First-principles data

- monoclinic Li2V(PO4)F2 (C2): DFT (r2SCAN) calculated electronic band gap 1.01 eV
- olivine-type LiLuSiO4: hybrid DFT (HSE06) calculated electronic band gap 6.59 eV
- tetragonal cesium sodium lead telluride CsNaPbTe2 (I-4m2): hybrid DFT (HSE06) calculated electronic band gap 0.92 eV
- monoclinic LiSbO3 (C2/m): hybrid DFT (HSE06) calculated electronic band gap 4.85 eV
- orthorhombic LuY2O4Br (Cmcm): hybrid DFT (HSE06) calculated electronic band gap 5.93 eV
- Cu2TcO4Cl3 (C2): DFT (r2SCAN) calculated electronic band gap 1.04 eV
- hexagonal chromium tantalum nitride CrTaN2 (P6_3/mmc): hybrid DFT (HSE06) calculated electronic band gap 0.00 eV
- Hf2CO2 (R-3m): hybrid DFT (HSE06) calculated electronic band gap 1.68 eV
- La2EuMg3 (P-3m1): DFT (r2SCAN) calculated electronic band gap 0.00 eV
- orthorhombic As2SeS2 (Pmn2_1): hybrid DFT (HSE06) calculated electronic band gap 1.52 eV; vs observed: As2SeS2 (amorphous): optical gap 2.1 eV
- Rb2MgHgF6 (P4/mmm): hybrid DFT (HSE06) calculated electronic band gap 4.09 eV
- monoclinic Fe2GeSi (P2_1): DFT (r2SCAN) calculated electronic band gap 0.00 eV
- scheelite-type PbWO4 (I41/a): G0W0 with spin-orbit coupling calculated electronic band gap 4.68 eV; vs observed: band gap 4.7 eV (thermoluminescence and photocurrent)
- orthorhombic magnesium platinum oxide Mg2PtO4 (Imma): hybrid DFT (HSE06) calculated electronic band gap 2.90 eV
- triclinic LiNbI2Br4 (P1): HSEsol calculated electronic band gap 1.68 eV
- rhombohedral lithium magnesium scandium oxide LiMg3ScO5 (R3m): hybrid DFT (HSE06) calculated electronic band gap 3.99 eV
- tetragonal intermetallic HfTa7WCu (P4/nmm): DFT (r2SCAN) calculated electronic band gap 0.00 eV
- Rb3LaI3Br3 (C2/c): hybrid DFT (HSE06) calculated electronic band gap 4.57 eV
- Zr3Rh2PtSn3 (P-62m): DFT (r2SCAN) calculated electronic band gap 0.00 eV
- hexagonal strontium beryllium oxide SrBe3O4 (P-62c): DD-r2SCANH with spin-orbit coupling calculated electronic band gap 7.40 eV
- triclinic In(OH)3 (P1): r2SCAN+rVV10 calculated electronic band gap 3.59 eV; vs observed: In(OH)3 (cubic, Im-3): band gap 4.99 eV (powder, UV-vis diffuse reflectance)
- orthorhombic Ge2As2Te (Cmc2_1): hybrid DFT (HSE06) calculated electronic band gap 0.58 eV
- monoclinic rubidium barium bromide RbBa2Br5 (P2_1/c): DD-RSH-CAM with spin-orbit coupling calculated electronic band gap 7.11 eV
- CsYW2O8 (P4/nnc): an optimally tuned hybrid with spin-orbit coupling calculated electronic band gap 6.99 eV